First-principles data

With DFT (PBE), we obtain for Ca2BiNbO6 (space group P4/mmm) an atomic volume of 15 Å3/atom.

With PET-OMat-S (machine-learned potential), we obtain for Al3As2Sb (space group P3m1) (+0.5% biaxial strain in the (10-10) plane) an atomic volume of 26 Å3/atom.

With DFT-LDA, we obtain for bismuth ruthenate (space group Fd-3m) an atomic volume of 12 Å3/atom.

Calculations on MgO4Zn3 (space group P3m1) (-2% uniaxial strain along [0001]) with PET-MAD-S 1.6 (machine-learned potential) yield an atomic volume of 12 Å3/atom.

With r2SCAN meta-GGA, we obtain for HfN2Ti (space group Pmmn) (-1% biaxial strain in the (001) plane) an atomic volume of 11 Å3/atom.

With Stillinger-Weber (force field), we obtain for tiemannite (mercury selenide) an atomic volume of 28 Å3/atom. Experiment gives it a volume of 28.15 Å³/atom (diffraction).

With r2SCAN meta-GGA, we obtain for BeCsF4Na (space group P63) an atomic volume of 18 Å3/atom.

With DFT (PBEsol), we obtain for CaCuOTe (space group Pmmm) an atomic volume of 22 Å3/atom.

Calculations on Re6CdGeC2 (space group P4/mmm) with PET-OMat-S (machine-learned potential) yield an atomic volume of 14 Å3/atom.

Calculations on Ag3Pt (space group Pm-3m) with r2SCAN meta-GGA yield an atomic volume of 17 Å3/atom.

With DFT (PBEsol), we obtain for Ge3O8Si (space group C2) (+1% biaxial strain in the (001) plane) an atomic volume of 15 Å3/atom.

Calculations on MoO8V3 (space group C2/m) with DFT (PBEsol) yield an atomic volume of 10 Å3/atom.

Calculations on CoAl3 (space group P4/mmm) with PET-OMat-S (machine-learned potential) yield an atomic volume of 14 Å3/atom.

Calculations on C14GeSi (space group Imm2) with DFT (PBE) yield an atomic volume of 7 Å3/atom.

Calculations on Al4CN3Ti8 (space group P-3m1) (-2% biaxial strain in the (0001) plane) with r2SCAN meta-GGA yield an atomic volume of 13 Å3/atom.

With PET-OMAD-S (machine-learned potential), we obtain for GaMgN4ScSn (space group Pm) (+1.2% biaxial strain in the (100) plane) an atomic volume of 13 Å3/atom.